Computed values

When cubic Co3Bi2S2 [I213] is calculated with r2SCAN+rVV10, the cell volume per atom is 17.5 Å³ per atom.

When Fe7NiAuB8 [Pmmn] is calculated with DFT (r2SCAN), the cell volume per atom is 8.6 Å³ per atom.

We ran DFT (r2SCAN) on hexagonal Gd2V2O2Se3 [P63/mmc] and found that its cell volume per atom is 18.3 Å³ per atom.

We ran DFT (r2SCAN) on monoclinic Li2BiCu4O8 [P2/c] and found that its bulk modulus B is 65 GPa.

When triclinic NaGe28MoTe6Se24 [P1] is calculated with DFT (r2SCAN), the ρ is 5.39 g/cm³, the E_hull (compound itself excluded from the hull) is 97 meV/atom and the cohesive energy per atom is 3.32 eV per atom.

When triclinic B4As4S7 [P-1] is calculated with r2SCAN+rVV10, the heat of formation is -0.30 eV per atom.

When hexagonal GaAl3N4 [P63mc] is calculated with hybrid DFT (HSE06), the calculated E_g (direct) is 4.94 eV and the calculated band gap in the presence of spin-orbit coupling is 4.94 eV. Measurements on Al0.75Ga0.25N (alloy, wurtzite, P63mc) find a band gap of 5.25 eV (film, 300 K, deep-UV photoluminescence).

When the tetragonal CsIr2Si2 (001) surface [I4/mmm] is calculated with DFT (r2SCAN), the WF is 1.01 eV.